zinc-blende GaAs (space group F-43m), +1.5% shear strain between [110] and [001]
functional: DFT (PBEsol)
theoretical lowest direct band-gap energy E_dir: 0.369 eV
experiment: unstrained GaAs (zincblende, F-43m): band gap = 1.42 eV (297 K, earlier measurement quoted from literature)

CdZn3O4 (space group Amm2)
functional: DFT (PBEsol)
remark: doubtful: the gap is so narrow that the bands may be inverted
average electron effective mass: 0.09 m_e